| crystal | symmetry | system | method | result | experiment |
|---|---|---|---|---|---|
| GdNi$_9$Al$_2$ | #166 | - | PBE+U | lattice parameter a 4.813 angstrom; cell parameter along the c axis 23.03 angstrom | - |
| cubic barium zirconium oxide | #221 | +0.8% strain applied along the [111] axis | DFT-LDA | lattice parameter a 4.166 angstrom; mass density 6.353 g/cc; average nearest-neighbor distance 2.253 angstrom; shortest bond length from Ba to its first coordination sphere 2.936 angstrom; largest Ba–ligand distance in the first coordination shell 2.956 angstrom; average transverse strain -0.224 % | unstrained BaZrO3 (Pm-3m): a = 4.19 Å; unstrained BaZrO3 (cubic perovskite, Pm-3m): density = 6.23 g/cm³ (theoretical density) |
| hafnium zirconate | #59 | +0.5% strain applied along the [100] axis | DFT-LDA | lattice parameter a 3.562 angstrom; cell parameter along the b axis 3.535 angstrom; cell parameter along the c axis 10.19 angstrom; mass density 8.643 g/cc; average nearest-neighbor distance 2.063 angstrom; shortest bond length from Zr to its first coordination sphere 2.066 angstrom | - |
| Pb$_3$S$_2$Se | #164 | - | DFT (PBE) | lattice parameter a 4.297 angstrom; cell parameter along the c axis 10.53 angstrom; mass density 7.543 g/cc; average nearest-neighbor distance 3.025 angstrom | - |
| yttrium titanium oxysulfide | #139 | at p = 12 GPa | DFT (PBEsol) | lattice parameter a 3.677 angstrom; cell parameter along the c axis 22.08 angstrom; mass density 4.646 g/cc; average nearest-neighbor distance 2.100 angstrom; shortest bond length from O to its first coordination sphere 1.770 angstrom; largest O–ligand distance in the first coordination shell 1.897 angstrom | Y2Ti2O5S2 (I4/mmm) at ambient pressure: a = 3.777, c = 22.78 Å (powder X-ray diffraction) |
| CdTi$_2$SnO$_6$ | #146 | - | DFT (PBEsol) | lattice parameter a 5.263 angstrom; cell parameter along the c axis 15.39 angstrom; mass density 5.707 g/cc; average nearest-neighbor distance 1.963 angstrom | - |
| ScSi$_2$TaO$_8$ | #119 | +0.75% isotropic strain within the (110) plane | DFT (PBEsol) | lattice parameter a 6.487 angstrom; cell parameter along the c axis 5.961 angstrom; mass density 5.431 g/cc; average nearest-neighbor distance 1.707 angstrom; shortest bond length from Si to its first coordination sphere 1.635 angstrom; largest Si–ligand distance in the first coordination shell 1.635 angstrom | - |
| CdAs2 | I4122 | +3% biaxial strain in the (001) plane | DFT (PBEsol) | lattice parameter a 8.182 angstrom; cell parameter along the c axis 4.556 angstrom; mass density 5.711 g/cc; average nearest-neighbor distance 2.541 angstrom; shortest bond length from Cd to its first coordination sphere 2.713 angstrom; largest Cd–ligand distance in the first coordination shell 2.713 angstrom | unstrained CdAs2 (I4122): density = 5.8 g/cm³ (directly measured); unstrained CdAs2 (tetragonal, I4122): a = 7.954, c = 4.678 Å (300 K) |
| Bi$_2$Mn$_2$O$_7$ | #12 | - | PBE+U | lattice parameter a 6.864 angstrom; cell parameter along the b axis 9.495 angstrom; cell parameter along the c axis 5.601 angstrom; lattice angle β of the conventional cell 99.20 deg | - |
| W$_3$MoSe$_6$Te$_2$ | #156 | +0.75% isotropic strain within the (0001) plane | PBE+D3(BJ) | lattice parameter a 3.358 angstrom; cell parameter along the c axis 25.97 angstrom; mass density 9.012 g/cc; average nearest-neighbor distance 2.574 angstrom; shortest bond length from W to its first coordination sphere 2.543 angstrom; largest W–ligand distance in the first coordination shell 2.712 angstrom | - |
| SbGaSe$_2$Te | #6 | - | PBE+D3(BJ) | lattice parameter a 6.909 angstrom; cell parameter along the b axis 3.914 angstrom; cell parameter along the c axis 9.636 angstrom; mass density 6.246 g/cc; average nearest-neighbor distance 2.743 angstrom; lattice angle β of the conventional cell 103.2 deg | - |
| ZrTi$_3$Si$_4$ | #6 | +1.2% isotropic strain within the (001) plane | DFT (PBEsol) | lattice parameter a 5.117 angstrom; cell parameter along the b axis 3.706 angstrom; cell parameter along the c axis 6.527 angstrom; mass density 4.658 g/cc; average nearest-neighbor distance 2.514 angstrom; shortest bond length from Ti to its first coordination sphere 2.559 angstrom | - |